Cd6ZnS7 in #8; PET-OMAD-S (machine-learned potential); lowest optical phonon at the zone centre (negative if imaginary) 40.55 cm⁻¹
BaSrTi2O6 in I4mm; GGA-PBEsol; calculated smallest direct gap 1.846 eV [observed: BaSrTi2O6 (alloy, Pm-3m): smallest direct gap = 3.96 eV (film, optical transmittance)]
Pb2HfTiO6 in #99; GGA-PBEsol; elastic Debye temperature 333.3 K
Ca3Cu2O4Cl2 in #139; GGA-PBE; volume 15.0 Å³ per atom
BiNbBr8 in C2/m, -0.75% biaxial strain in the (001) plane; PBE+D3(BJ); calculated smallest direct gap 0.427 eV
dipraseodymium trioxide (Pr2O3) in #164; GGA-PBEsol; formation energy -3.44 eV per atom [observed: formation enthalpy = -1810 kJ/mol, or -3.751 eV/atom (powder, 298 K, solution calorimetry)]
CuMn2BiTe4 in #8, +4.5% (010) biaxial strain, out-of-plane dimension fixed; GGA-PBE; mean distance to the nearest neighbour 2.793 Å; shortest distance from Bi to its first shell of neighbours 3.061 Å; longest distance from Bi to its first shell of neighbours 3.220 Å
NaAg7O4 in #166, constrained to the CuAg7O4 lattice; GGA-PBEsol; calculated smallest direct gap 0.187 eV